{"compound": "Al5Ir2Co2Rh", "space_group": "P4/mmm", "method": "DFT (r2SCAN)", "atomic volume [Å^3/atom]": 13}
{"compound": "GaScO3", "space_group": "R3m", "method": "DFT (LDA)", "atomic volume [Å^3/atom]": 11}
{"compound": "B1 lead monotelluride", "method": "HISS", "atomic volume [Å^3/atom]": 34, "observed": "volume 33.36 Å³/atom (120 K, diffraction)"}
{"compound": "Co2GdGe2", "space_group": "I4/mmm", "method": "hybrid DFT (HSE06)", "remark": "not the ground state; doubtful: the cells may be in different spin or electronic states, so their differences needn't come from the stated change", "atomic volume [Å^3/atom]": 16}
{"compound": "ZnBe4Se5", "space_group": "I-4m2", "method": "GFN1-xTB (tight binding)", "atomic volume [Å^3/atom]": 18}
{"compound": "SnInAl2Cu2Sc2", "space_group": "Cmmm", "method": "hybrid DFT (HSE06)", "atomic volume [Å^3/atom]": 18}
{"compound": "Co5Ti3", "space_group": "Cmmm", "system": "+1% [001] uniaxial strain", "method": "MEAM (force field)", "atomic volume [Å^3/atom]": 12}
{"compound": "Ni3Pt2Co3", "space_group": "R3m", "method": "EAM (force field)", "atomic volume [Å^3/atom]": 12}
{"compound": "AlB6As7", "space_group": "R3", "method": "SCAN", "atomic volume [Å^3/atom]": 15}
{"compound": "GaInSe2", "space_group": "P42/m", "method": "hybrid DFT (HSE06)", "atomic volume [Å^3/atom]": 39}
{"compound": "RuHf4N4", "space_group": "I4/m", "method": "DFT (r2SCAN)", "atomic volume [Å^3/atom]": 12}
{"compound": "HfTaNb2Ni4Si8", "space_group": "I4mm", "system": "spins alternating (101) planes", "method": "DFT-PBEsol", "atomic volume [Å^3/atom]": 14}
{"compound": "La12PdAuIn4", "space_group": "P-62m", "system": "-1.5% biaxial strain in the (0001) plane", "method": "BEEF-vdW", "atomic volume [Å^3/atom]": 32}
{"compound": "Co4AsP3Te4", "space_group": "Cm", "method": "PET-MAD-S 1.6 (machine-learned potential)", "atomic volume [Å^3/atom]": 17}
{"compound": "SiGeO4", "space_group": "Cmmm", "method": "rigid-ion Morse (force field)", "atomic volume [Å^3/atom]": 9}
{"compound": "CaYAu2Ga4", "space_group": "Amm2", "method": "PET-MAD-S 1.6 (machine-learned potential)", "atomic volume [Å^3/atom]": 19}
{"compound": "Sc2S3 (discandium trisulfide)", "space_group": "Fddd", "method": "r2SCAN+D3(BJ)", "atomic volume [Å^3/atom]": 21}
{"compound": "SnRhSrBa", "space_group": "R3m", "method": "DFT-PBEsol", "atomic volume [Å^3/atom]": 38}
{"compound": "Mo7Cu", "space_group": "I4/mmm", "method": "DFT (r2SCAN)", "atomic volume [Å^3/atom]": 15}
{"compound": "Ru3Mn", "space_group": "Pmmn", "method": "SevenNet-0 (machine-learned potential)", "atomic volume [Å^3/atom]": 13}
{"compound": "AgZrMg", "space_group": "P4/nmm", "method": "PET-OMat-S (machine-learned potential)", "atomic volume [Å^3/atom]": 21}
{"compound": "Bi3Ba4LiO12", "space_group": "Im-3m", "method": "hybrid DFT (HSE06)", "atomic volume [Å^3/atom]": 15}
{"compound": "cubic calcium difluoride", "system": "+1.5% equibiaxial strain in (110)", "method": "DFT-PBEsol", "atomic volume [Å^3/atom]": 14, "observed": "unstrained CaF2 (Fm-3m): volume 13.58 Å³/atom (diffraction)"}
{"compound": "Cu4Fe3", "space_group": "R3", "method": "DFT (r2SCAN)", "atomic volume [Å^3/atom]": 12}